First-principles data

Crystal & Symmetry & Functional & Remark & Result & measured \\
\hline
AgS & Cmcm & PBE & - & E_form -0.02 eV/atom & - \\
VAlSr2O6 & Fm-3m & r2SCAN & the crystal is unstable & energy released on reaction with ice 3.17 eV per molecule & - \\
Th2SiP6O21 & P-1 & r2SCAN & - & average volume per atom 14.3 A^3/atom & - \\
ordered LiMgGa2.5Al0.5 & P4/mmm & PBEsol & - & E_form -0.17 eV/atom & - \\
Y2K2As2O & I4/mmm & r2SCAN & - & total magnetic moment per atom 0.00 μ_B/atom & - \\
Mg2LaSi2 & P4/mmm & r2SCAN & - & phonon-limited resistivity at 300 K along the most conductive direction (r2SCAN) 17.42 uOhm cm; ρ_max/ρ_min over crystal directions in r2SCAN 2.05; Ziman resistivity ρe-ph at T = 77 K (r²SCAN) 2.69 uOhm cm; phonon-limited temperature coefficient of resistivity α (r2SCAN, 300 K) 0.38 % per K; τ_Drude (300 K, r2SCAN) 15.6 fs; intraband plasma energy at the r2SCAN level 3.86 eV & - \\
Ho2SeS2 & Immm & HSE06 & 4f levels left out & computed Eg^dir 3.01 eV & - \\
LiBi2SbO6 & R3 & PBEsol & - & ε(0) 33.0 & - \\
Sn3Sr5 & I4/mcm & r2SCAN & - & current spin polarization P (majority minus minority) 0.0 %; lowest plasma frequency ωp along any direction 0.51 eV; max. eigenvalue of the ωp tensor 0.58 eV; ρλ figure of merit 379.5 10⁻¹⁶ Ω m²; ρ × λ (best axis) 328.6 10⁻¹⁶ Ω m²; product of bulk resistivity and mean free path along the least favourable axis 549.9 10⁻¹⁶ Ω m² & - \\
InHgMg2 & P4/mmm & r2SCAN & - & phonon-limited resistivity at 300 K along the most conductive direction (r2SCAN) 5.97 uOhm cm; ρ_max/ρ_min over crystal directions in r2SCAN 1.03; Ziman resistivity ρe-ph at T = 77 K (r²SCAN) 1.29 uOhm cm; phonon-limited temperature coefficient of resistivity α (r2SCAN, 300 K) 0.345 % per K; τ_Drude (300 K, r2SCAN) 8.9 fs; intraband plasma energy at the r2SCAN level 9.52 eV & - \\
Nb3Zr2Se & P4/nmm & r²SCAN with the coupling to phonons & - & γ (r2SCAN) 31.66 mJ/(mol K²) & - \\
CrSBr & Pmmn & r²SCAN+rVV10 & the magnetic order is undecided & maximum local moment m_max 2.78 μB; saturation magnetization 0.52 T; ferromagnetic stabilization energy relative to the lowest competing magnetic order 0.0 meV per magnetic atom & ordered moment = 3.09 μB (orthorhombic FeOCl-type, for Cr, 1.8 K, neutron powder diffraction), saturation moment per atom = 0.9167 μB (orthorhombic layered van der Waals, single crystal, in a saturating field, magnetization) \\
H3OF & Cc & r²SCAN+rVV10 & - & total magnetic moment per atom 0.00 μ_B/atom & - \\
AlYbSi & I4_1md & r2SCAN & - & crystal density 6.13 g/cc; energy above the convex hull of competing phases 11 meV per atom; cohesive energy per atom 3.97 eV/atom; electronic DOS g(EF) 0.70 per eV per atom & - \\
HfMgAc2O6 & P2_1/c & r2SCAN & - & computed bandgap 4.48 eV & - \\
Y2WO6 & P212121 & r2SCAN & - & average volume per atom 13.0 A^3/atom & volume = 13.01 Å³/atom (diffraction) \\
VNaO3 & R3c & at 0 K, LDA & - & maximum clamped Pockels coefficient r^S 25.79 pm/V; maximum clamped electro-optic figure of merit n³r 369.8 pm/V; maximum clamped n³r/ε (ε along the applied field) 21.00 pm/V & - \\
MgBeF4 & I41/a & r2SCAN & - & E_form -3.59 eV/atom & - \\
TiYO3Cl & C2/m & PBEsol & - & E_form -3.18 eV/atom & - \\
ReHf2Li & Fm-3m & anisotropic Eliashberg theory in PBEsol & - & Tc (aniso. Eliashberg) 0.6 K & - \\
Sr2NCl & R-3m & r2SCAN & - & total magnetic moment per atom 0.00 μ_B/atom & - \\
TiCaN2 & P4/nmm & r2SCAN & - & average volume per atom 13.5 A^3/atom & TiCaN2 (Pmmn): volume = 13.41 Å³/atom (293 K, diffraction) \\
Sc3P2 & Pnma & PBEsol, Reuss's bound at 300 K & - & Reuss lower bound on the bulk modulus at T = 300 K from GGA-PBEsol 98.4 GPa & - \\
MgBaSiH & P4/nmm & r²SCAN+rVV10 & - & E_form -0.37 eV/atom & - \\
Pd2GeTe6 & P-3m1 & r2SCAN & - & integrated solar absorptance A_sol of an optically flat surface 24 %; −Re(ε)/Im(ε) at a wavelength of 532 nm 1.54; optical reflectance for 532 nm light 79 %; luminous transmittance in daylight (10 nm film) 22 % & - \\
In2CaTe3I2 & P3m1 & HSE06 & - & computed bandgap 1.39 eV & - \\
BiMnNa & P4/nmm & r²SCAN+rVV10 & - & maximum local moment m_max 4.25 μB; saturation magnetization 0.00 T; ferromagnetic stabilization energy relative to the lowest competing magnetic order -292 meV per magnetic atom & ordered moment = 4.58 μB (PbFCl type, for Mn, extrapolated to 0 K) \\
Ir2YP2 & P-3m1 & r2SCAN & - & total magnetic moment per atom 0.00 μ_B/atom & - \\
Ta3O7F & Amm2 & r²SCAN+rVV10 & without LO-TO splitting & highest-frequency Γ mode without LO–TO splitting 971 1/cm & - \\
PtLiTe & P6_3mc & r2SCAN & - & E_form -0.61 eV/atom & - \\
TiNa2O3 & C2/c & the Bethe-Salpeter equation (on r²SCAN's bands, from G0W0's gap) & - & computed excitation energy of the lowest bright exciton (using the G0W0 quasiparticle gap) 4.40 eV & - \\
KAgTe & P63/mmc & DD-r²SCANH with spin-orbit coupling & - & offset of the lowest direct gap above the band gap computed with DD-r²SCANH 0.00 eV & - \\